{"formula": "cubic BaTiO3", "sg": "Pm-3m", "expt.": "band gap = 3.41 eV (thermal gap from high-temperature equilibrium conductivity (above 600 C), conductivity minimum vs PO2)", "xc": "GGA-PBE", "calculated electronic band gap [eV]": 1.7}
{"formula": "zirconium dialuminide (ZrAl2)", "sg": "Fd-3m", "xc": "PET-MAD-S 1.6 (machine-learned potential)", "lowest zone-center optical phonon frequency (negative if imaginary) [cm-1]": 174.8}
{"formula": "ordered Hf0.25Ti0.75O2", "sg": "C2/m", "case": "uniaxial strain ε = -0.75% along [001]", "xc": "PET-OMat-S+D3(BJ) (machine-learned potential)", "strain-induced change in total energy [meV atom⁻¹]": 0.255, "uniaxial normal stress (compression negative) [GPa]": -0.972}
{"formula": "RhCu3", "sg": "Cmme", "case": "at 2 GPa", "xc": "GGA-PBE", "V/N [A^3/atom]": 13}
{"formula": "CsCl-type YCu", "expt.": "C11 = 113.4 GPa (300 K, experiment quoted from Morris et al. 2004), C12 = 47.7 GPa, C44 = 32.3 GPa (300 K, experiment quoted from Morris et al. 2004), Poisson's ratio = 0.3 (from measured elastic constants)", "xc": "PET-OMAD-S (machine-learned potential)", "arithmetic mean of the Voigt and Reuss shear moduli [GPa]": 33.67, "Young's modulus E in the Hill approximation [GPa]": 87.45, "elastic stiffness constant C11 [GPa]": 111.9, "elastic stiffness constant C12 [GPa]": 52.62, "elastic stiffness constant C44 [GPa]": 36.68, "VRH Poisson's ratio": 0.299}
{"formula": "CoAl", "sg": "C2/m", "case": "+2% biaxial strain in the (010) plane", "xc": "PET-OMat-S (machine-learned potential)", "V/N [A^3/atom]": 12}
{"formula": "LaPt3B", "sg": "P6/mmm", "xc": "GGA-PBEsol", "density of states within about 0.2 eV of the Fermi energy [states/eV per atom]": 0.488}
{"formula": "La2HfN2O2", "sg": "P-6m2", "xc": "GGA-PBE", "hole effective mass (harmonic mean over directions) [m_e]": 0.621}
{"formula": "silver bismuth sulfide (AgBiS2)", "sg": "R-3m", "case": "uniaxial strain ε = +2.4% along [11-20]", "xc": "CHGNet 0.3.0+D3(BJ) (machine-learned potential)", "remark": "without LO-TO splitting", "top zone-centre optical mode [cm-1]": 191}
{"formula": "alpha′-FeCo", "expt.": "volume = 11.66 Å³/atom (diffraction)", "xc": "r²SCAN", "V/N [A^3/atom]": 11}
{"formula": "Nd2AlGaO6", "sg": "R-3", "case": "+3% biaxial strain in the (0001) plane", "xc": "SevenNet-l3i5 (machine-learned potential)", "V/N [A^3/atom]": 12}
{"formula": "ZnCu3NiCo3", "sg": "P-6m2", "case": "pressurized to 2 GPa", "xc": "PW91", "net magnetization [μB/atom]": 0.6}
{"formula": "rubidium tellurite (Rb2TeO3)", "sg": "C2/m", "case": "(010)-plane biaxial strain: +1%", "xc": "GGA-PBEsol", "strain-induced change in total energy [meV atom⁻¹]": 0.357, "average of the two in-plane principal stresses (tension taken as positive) [GPa]": 0.351}
{"formula": "fluorite-type germanium dioxide", "xc": "rigid-ion Morse (force field)", "relative energy E_rel (reference: Fd-3m structure) [meV atom⁻¹]": 698.7}
{"formula": "Pd3IrPt2Ge3", "sg": "Pm", "case": "-1.5% biaxial strain in the (010) plane", "xc": "PET-OMat-S (machine-learned potential)", "strain-induced change in total energy [meV atom⁻¹]": 3.647, "average of the two in-plane principal stresses (tension taken as positive) [GPa]": -2.591}
{"formula": "BaSrHf2O6", "sg": "P4/mmm", "case": "P4/mmm order with 33% unlike pairs", "xc": "HSE06@PBE", "calculated electronic band gap [eV]": 5.4}
{"formula": "ordered Zr0.5Ti0.5Si0.5Ge0.5", "sg": "Pm", "case": "pressurized to 12 GPa", "xc": "GGA-PBEsol", "lattice constant a [Å]": 2.849, "cell length b [Å]": 3.716, "length of lattice vector c [Å]": 5.781, "crystallographic density Dx [g/cc]": 6.582, "mean nearest-neighbor separation [Å]": 2.591, "shortest bond length from Ge to its first coordination sphere [Å]": 2.593}
{"formula": "monoclinic hafnium oxide", "case": "ε_biax = -1.5% in the (100) plane, all other strains zero", "xc": "MACE-MPA-0 (machine-learned potential)", "strain-induced change in total energy [meV atom⁻¹]": 8.436, "average of the two in-plane principal stresses (tension taken as positive) [GPa]": -7.924}
{"formula": "alpha-cristobalite silica", "expt.": "volume = 14.11 Å³/atom (10 K, diffraction)", "xc": "MACE-MPA-0 (machine-learned potential)", "V/N [A^3/atom]": 16}
{"formula": "m-zirconia", "expt.": "band gap = 5.5 eV", "xc": "HSE06@PBE", "calculated electronic band gap [eV]": 5.6}
{"formula": "MoSnS4", "sg": "P-6m2", "xc": "PBE0", "calculated electronic band gap [eV]": 1.2}
{"formula": "Al3ScLa2O9", "sg": "Cmmm", "xc": "GGA-PBE", "distance from Sc to its farthest first-shell neighbor [Å]": 2.668}
{"formula": "Pb2W", "sg": "P6_222", "xc": "PET-MAD-S 1.6 (machine-learned potential)", "V/N [A^3/atom]": 22}
{"formula": "CdI2-type nickel ditelluride", "xc": "PET-OMat-S (machine-learned potential)", "remark": "doubtful: it includes the strain energy of another functional's geometry", "relative energy E_rel (reference: Pa-3 structure) [meV atom⁻¹]": -44.76}
{"formula": "cubic potassium zinc fluoride", "case": "uniaxial strain ε = +1% along [001]", "expt.": "unstrained KZnF3 (Pm-3m): volume = 13.29 Å³/atom (diffraction)", "xc": "GGA-PBEsol", "V/N [A^3/atom]": 13}
{"formula": "ilmenite-type lithium metaarsenate", "case": "(0001)-plane biaxial strain: +1.6%", "xc": "GGA-PBEsol", "lowest zone-center optical phonon frequency (negative if imaginary) [cm-1]": 196.3, "⟨ε∞⟩": 3.688, "n_avg (long-wavelength limit, mean over directions)": 1.921, "Δn (ne − no)": -0.250}
{"formula": "Ti2GaAl", "sg": "Cmmm", "case": "+1.5% uniaxial strain along [010]", "xc": "r²SCAN", "density of states within about 0.2 eV of the Fermi energy [states/eV per atom]": 0.727, "mean Fermi speed [10⁵ m/s]": 3.702, "strain-induced change in total energy [meV atom⁻¹]": 1.351, "uniaxial normal stress (compression negative) [GPa]": 2.176}
{"formula": "VWSe4", "sg": "P-6m2", "case": "lattice parameters set to WVS4 values", "xc": "DFT-LDA", "density of states within about 0.2 eV of the Fermi energy [states/eV per atom]": 0.514, "max. atomic spin moment ms [μ_B]": 0.000}
{"formula": "In8CoY2", "sg": "P4/mmm", "xc": "DFT-LDA", "remark": "doubtful: it includes the strain energy of another functional's geometry", "ΔEf [eV/atom]": -0.4}
{"formula": "Sn2Ni2Cu3Ag", "sg": "Pmm2", "xc": "PET-OMat-S (machine-learned potential)", "remark": "without LO-TO splitting", "top zone-centre optical mode [cm-1]": 206}
{"formula": "19H-silicon carbide", "sg": "P3m1", "case": "(10-10)-plane biaxial strain: +0.5%", "expt.": "unstrained SiC (phase not stated): electron mass = 0.6 m_e (mean value)", "xc": "r²SCAN", "me* [m_e]": 0.40}
{"formula": "WPI", "sg": "P-6m2", "xc": "DFT-LDA", "remark": "doubtful: it includes the strain energy of another functional's geometry", "ΔEf [eV/atom]": 0.1}